First-principles data

MS2 run on AlGaMgO4 (11-20) (space group No. 160), 4.7 Å film (remark: doubtful: it includes the strain energy of another functional's geometry) finished: γ_surf = 0.95 J m⁻²
DFT-PBEsol run on Cu3AgIn4S8 (space group C2) finished: ΔE_mix vs. Ama2 AgInS2 and Ama2 CuInS2 = 1.303 meV per atom
r2SCAN+D3(BJ) run on ordered Sb2Se1.5Te1.5 (space group No. 6), two-dimensional structure, 2 layers (remark: doubtful) finished: valence band maximum below the vacuum level = 5.42 eV
DFT-PBEsol run on KLaTi2O6 (100) (space group No. 121), 8.2 Å film finished: mean nearest-neighbour distance = 1.991 angstrom, film thickness measured between the outermost atomic centers = 7.497 angstrom, minimum nearest-neighbour distance = 1.762 angstrom
DFT-PBEsol run on CoNbO4 (space group No. 12) finished: minimum nearest-neighbour distance = 1.788 angstrom
PBE0@PBE run on ordered Hf0.5Zr0.5Se2 (space group No. 12), two-dimensional structure, 1 layer finished: valence band maximum below the vacuum level = 6.26 eV
DFT-r2SCAN run on ScInN2 (space group P3m1), (11-20) surface, 8.9 Å film finished: γ_surf = 1.62 J m⁻²
PET-OMat-S (machine-learned potential) run on Pd2Ni3 (space group No. 71) finished: lowest zone-center optical phonon frequency (negative if imaginary) = 103.1 1/cm
DFT-HSE06 run on WS3 (space group No. 130), two-dimensional structure, 1 layer finished: electron affinity = 4.51 eV
DFT-r2SCAN run on cubic Ag2O (111), 8.3 Å film finished: mean nearest-neighbour distance = 2.063 angstrom, film thickness measured between the outermost atomic centers = 6.769 angstrom, minimum nearest-neighbour distance = 2.032 angstrom
DFT-PBEsol run on LiMgVO4 (space group No. 63) finished: a-axis length = 5.613 angstrom, b lattice parameter = 8.571 angstrom, cell length c = 6.226 angstrom [measured: a = 5.628, b = 8.612, c = 6.238 Å (293 K, diffraction, on the paper's own axes)]
DFT-PBEsol run on cristobalite-type BAsO4 (100), 4.5 Å film finished: electron affinity = 3.72 eV
PET-MAD-S 1.6 (machine-learned potential) run on ordered Ta0.5Nb0.5N (space group No. 44) finished: ΔHf = -1.37 eV/atom
DFT-r2SCAN run on CdI2-type HfSe2, two-dimensional structure, 2 layers finished: valence band maximum below the vacuum level = 5.80 eV
MACE-MPA-0 (machine-learned potential) run on FeCo2Pt3 (space group No. 123) finished: arithmetic mean of the Voigt and Reuss shear moduli = 103.3 GPa, Hill Young's modulus EH = 268.9 GPa, C11 = 402.9 GPa, C12 = 110.8 GPa, C13 = 177.1 GPa, C33 = 295.7 GPa
DFT-r2SCAN run on Fe3C, (100) slab, about 8 Å thick, with Os for the outermost Fe finished: D(E) averaged from about 0.2 eV below to about 0.2 eV above EF = 0.691 states/eV per atom, DOS spin polarization near EF = -13.88 %, highest spin magnetic moment among all atomic sites = 2.922 Bohr magnetons
DFT-r2SCAN run on SnGe3 (space group P-4m2) finished: D(E) averaged from about 0.4 eV below to about 0.4 eV above EF = 0.047 states/eV per atom, enthalpy of mixing ΔH_mix with respect to pure Fd-3m germanium and Fd-3m tin = 48.93 meV per atom
DFT-PBE run on ordered Mg0.5Cd0.5, (110) slab, about 8 Å thick, with Sc for the outermost Cd finished: WF = 3.43 eV
DFT (LDA) run on Al2CS (space group No. 160) (remark: doubtful: it includes the strain energy of another functional's geometry) finished: ΔHf = -0.52 eV/atom
DFT (LDA) run on vacancy-ordered double perovskite Cs2PtCl6 (space group No. 225) finished: theoretical bandgap energy = 1.74 eV [measured: optical gap 2.16 eV (powder)]
MACE-MPA-0 (machine-learned potential) run on ordered Cd0.5Hg0.5Se (space group No. 156) finished: average volume per atom = 30.7 A^3/atom
r2SCAN+SOC run on MoWGe2Si2 (space group No. 109) finished: D(E) averaged from about 0.4 eV below to about 0.4 eV above EF = 0.140 states/eV per atom
DFT-PBE run on ScGaTa2O8 (space group No. 8) finished: average volume per atom = 13.1 A^3/atom
HSEsol run on zinc-blende InP (110) (space group No. 216), 12.6 Å film finished: valence band maximum below the vacuum level = 5.65 eV [measured: ionisation energy 5.69 eV ((110) face, photoelectric threshold)]